Compound & Space group & System & Functional & Result & observed \\
\hline
Pt3InAs & P-6m2 & (0001) surface & r2SCAN+rVV10 & γ_surf 1.2 J/m^2 & - \\
Ti4In2CN & P-3m1 & (10-10) surface & PBEsol & γ_surf 1.9 J/m^2 & - \\
Al3(As4O6)(AsO4)3 & P-43n & - & r2SCAN & rigidity modulus 24 GPa; modulus of elasticity 63 GPa & - \\
Mn4CoNi3 & Im-3m & - & r2SCAN & incompressibility 172 GPa & - \\
Hf2IrAl3 & P21/m & - & r2SCAN & magnetic moment 0.0 Bohr magnetons per atom & - \\
rock-salt cadmium sulphide & - & - & r2SCAN & average volume per atom 20 A^3/atom & CdS (F-43m): volume = 24.81 Å³/atom (diffraction) \\
Hf3C2O & P-3m1 & spin-orbit: if heavy & the bands' velocities (r2SCAN, with PBEsol's spin-orbit correction) & plasma energy ħω_p calculated with r2SCAN, including any SOC shift 4.89 eV & - \\
ThNiSn & P63mc & temperature: 300 & Boltzmann equation in r2SCAN & r²SCAN-calculated mean κph at 300 K 2.27 W m-1 K-1; r2SCAN BTE phonon thermal conductivity κph in the direction of poorest heat conduction at 300 K 2.21 W m-1 K-1; κL,max/κL,min at 300 K (r2SCAN, BTE) 1.09; r2SCAN BTE mode-averaged phonon linewidth normalized by frequency at 300 K 1.46 %; relative coherence contribution to the lattice thermal conductivity at 300 K (BTE, r2SCAN) 12.30 % & - \\
Bi2TiO5 & Cmc21 & - & HSE06 & HSE06 Fermi surface complexity factor for electrons 1; effective mass m* of electrons along the axis of smallest mass from the HSE06 hybrid functional 0.49 mₑ; largest principal electron effective mass (HSE06) 1.44 mₑ; minimum vertical separation between the two lowest conduction bands near the CBM (HSE06) 0.36 eV; assured electron complexity factor (HSE06) 1; assured DOS mass md* for electrons from HSE06 0.66 mₑ & - \\
YTa2O5N & Pc & gap: HSE06, wavelength: 589, thickness: 500 & r2SCAN & computed Kane energy EP of the lowest direct interband transition 0.24 eV & - \\
Nb3O5F4 & P1 & - & r2SCAN+rVV10 & rigidity modulus 63 GPa; modulus of elasticity 160 GPa & - \\
VW3 & Pm-3n & - & r2SCAN & magnetic moment 0.0 Bohr magnetons per atom & - \\